r²SCAN run on RbNaMn2N4 (space group R3) finished: ΔH_f = -0.26 eV atom⁻¹
r²SCAN+D3 run on monoclinic IRhTe (space group C2/m, monoclinic) finished: density = 7.10 g/cc, E_compound − E_competing phases = -8 meV per atom
BEEF-vdW against the same mixture run on tetragonal CaNiSi₃ (space group I4mm, tetragonal), compare: mixture finished: reaction energy for formation from competing phases with the BEEF-vdW functional = 3 meV per atom
PBEsol+DMFT at 600 K, paramagnetic run on CrNbVO6 (space group P42nm), double counting: following, kelvin: 600 finished: theoretical energy gap of the paramagnetic state from dynamical mean-field theory = 0.9 eV, max. long-lived local moment m_z (DMFT, PM phase) = 2.9 Bohr magnetons, highest DMFT-calculated instantaneous local moment along the quantization axis = 3.07 Bohr magnetons
HSE06 run on α-TiNI (space group Pmmn) finished: theoretical E_g (direct) = 0.54 eV
r²SCAN+U run on tetragonal CrLiO₄Ti (space group P-4m2, tetragonal) finished: magnetic moment = 0.00 Bohr magnetons per atom
AFQMC on the volume (against r²SCAN+rVV10) run on rock-salt RbBr (space group Fm-3m) finished: AFQMC volume correction = -0.8 %
r²SCAN+U fit to orders run on monoclinic LuMgO₆V₂ (space group P2₁, monoclinic) finished: D_sw (energy-mapping method) = 75 meV Å²
r²SCAN run on monoclinic Cs₄In₂Li₂Pb₇ (space group C2, monoclinic) finished: magnetic moment = 0.00 Bohr magnetons per atom
r²SCAN run on Li4Ir3Au9 (space group I4/mmm) finished: volume per atom = 15.8 A^3/atom
PBE run on orthorhombic CeN₅Ti₃ (space group Cmcm, orthorhombic) finished: compression modulus = 225 GPa
PBE run on orthorhombic ClNaO₄ (space group C222₁, orthorhombic) finished: volume per atom = 15.4 A^3/atom; vs lab value: ClNaO4 (Cmcm): volume 13.58 Å³/atom (diffraction)
r²SCAN run on Er2Rh5Zn3 (space group R-3m) finished: ΔH_f = -0.69 eV atom⁻¹
r²SCAN run on monoclinic CuGdI₅Tl (space group C2/c, monoclinic) (remark: the magnetic order is undecided) finished: maximum magnetic moment on an individual atom = 7.00 Bohr magnetons, μ_0M_s = 0.25 T, E(lowest non-FM order) − E(FM) = 0.0 meV per magnetic atom
PBE run on orthorhombic Al₂Li₂NiY (space group Cmcm, orthorhombic) finished: magnetic moment = 0.00 Bohr magnetons per atom
r²SCAN+rVV10, harmonic run on tetragonal Ba₂HfS₄ (space group I4/mmm, tetragonal) finished: frequency of the lowest-lying optic mode at the Brillouin-zone centre (r²SCAN, imaginary taken as negative) = 61 cm^-1, highest zone-centre mode frequency from r²SCAN, neglecting LO–TO splitting = 370 cm^-1, lowest cell-doubling phonon frequency (r2SCAN, negative if imaginary) = 14 cm^-1, largest imaginary phonon frequency (r2SCAN, given as negative, 0 if none) = 0 cm^-1, maximum phonon frequency (r2SCAN) = 474 cm^-1, phonon DOS centroid (r2SCAN) = 157 cm^-1
HSE06 run on Be4Br3F5 (space group P1) finished: volume per atom = 18.4 A^3/atom
r²SCAN run on tetragonal EuFMnSb (space group P4/nmm, tetragonal) finished: theoretical energy band gap = 0.15 eV
r²SCAN+D4 run on monoclinic Al₂BiI₇ (space group P2₁/m, monoclinic) finished: theoretical energy band gap = 1.02 eV
r²SCAN+D4 run on triclinic CHONS (space group P-1, triclinic) finished: magnetic moment = 0.00 Bohr magnetons per atom
HSE06 run on KBrO3 (space group R3m) finished: theoretical energy band gap = 5.17 eV
r²SCAN+rVV10 run on trigonal Ba₄K₂S₅ (space group P-3m1, trigonal) finished: ΔH_f = -2.09 eV atom⁻¹
r²SCAN run on monoclinic CrCs₂MnS₄ (space group C2, monoclinic) finished: theoretical E_g (direct) = 0.92 eV
the RPA on the volume (on PBEsol's orbitals) run on rhombohedral In₂S₃ (space group R-3c, rhombohedral) finished: RPA equilibrium volume = 21.90 A^3/atom; vs lab value: volume 21.83 Å³/atom (diffraction)